Calculated properties

[vdW-DF-C09] CrSSe [P2/m] (remark: doubtful): mean density of states in a window of roughly ±0.2 eV centred on E_F = 0.577 states/eV per atom
[DFT-PBE] AlGaInLuO6 [Cm], +2.4% axial strain in the [010] direction: effective mass of electrons = 0.29 m₀
[r²SCAN+rVV10] PbTiBa2O6 [Amm2], -3% axial strain in the [100] direction: strain energy per atom = 8.196 meV atom⁻¹, σ (uniaxial, tension positive) = -5.981 GPa
[DFT-PBEsol] Rh: N(E_F) = 1.260 states/eV per atom, ⟨v_F⟩ = 6.285 10⁵ m/s, modulus of rigidity (Hill average) = 165.6 GPa, Young's modulus (Voigt–Reuss–Hill average) = 416.4 GPa, elastic tensor component C11 = 448.6 GPa, elastic tensor component C12 = 205.0 GPa [lab value: shear modulus = 147 GPa (fcc, 298 K, annealed), Young's modulus = 379 GPa (fcc), C11 = 412.6 GPa (single crystal, 300 K), C12 = 194 GPa (single crystal)]
[DFT-PBEsol] SrCsBr3 [Pnma] (remark: doubtful): directionally averaged hole effective mass (harmonic mean) = 5.815 m₀
[MACE-MPA-0+D3(BJ) (machine-learned potential)] PbGe2SiO8 [Cmmm]: modulus of rigidity (Hill average) = 114.0 GPa, Young's modulus (Voigt–Reuss–Hill average) = 287.8 GPa, Poisson's ratio (Hill) = 0.262, longitudinal sound velocity v_l (polycrystalline) = 7.158 km s⁻¹, polycrystalline transverse sound velocity = 4.067 km s⁻¹, Debye temperature Θ_D from the average sound velocity = 620.5 K
[DFT-PBE] AlZn2V [P4/mmm]: formation energy per atom = -0.15 eV atom⁻¹
[DFT-PBE] Ba2CaIrO6 [Fm-3m], +2.4% uniaxial strain along [001] (remark: not the ground state; doubtful): magnetic moment = 0.29 μB per atom
[PET-OMat-S (machine-learned potential)] InTe [P63/mmc]: formation energy per atom = -0.28 eV atom⁻¹ [lab value: InTe (I4/mcm): formation enthalpy = -17.2 kcal/mol (298 K)]
[DFT-PBEsol] In2GeSiO7 [Cm], +0.75% axial strain in the [100] direction: strain energy per atom = 0.190 meV atom⁻¹, σ (uniaxial, tension positive) = 0.844 GPa
[DFT-r2SCAN] CuInO [P4_322], at p = 6 GPa (remark: doubtful): unit-cell edge length a = 4.694 Å, c lattice constant = 9.019 Å
[PET-OMat-S (machine-learned potential)] Sn2Pb6Se3Te5 [Amm2], -1% (001) biaxial strain: volume = 32.4 Å3/atom
[DFT-PBE] alpha-K2CO3 [P6_3/mmc], +3% axial strain in the [0001] direction (remark: without LO-TO splitting): top zone-centre optical mode = 1369 cm^-1
[PBE+D3] ordered Mg0.2Zn0.8S [R3m], -3% (0001) biaxial strain: directionally averaged hole effective mass (harmonic mean) = 0.507 m₀
[PET-OMat-S (machine-learned potential)] NiCo4Rh [P3m1]: elastic tensor component C44 = 87.10 GPa, Poisson's ratio (Hill) = 0.261, longitudinal sound velocity v_l (polycrystalline) = 5.785 km s⁻¹, polycrystalline transverse sound velocity = 3.292 km s⁻¹, Debye temperature Θ_D from the average sound velocity = 481.8 K
[PBE+D3(BJ)] AlBP2 [P-3m1]: unit-cell edge length a = 3.252 Å, c lattice constant = 13.12 Å, calculated density = 2.758 g/cm3, average nearest-neighbor distance = 2.090 Å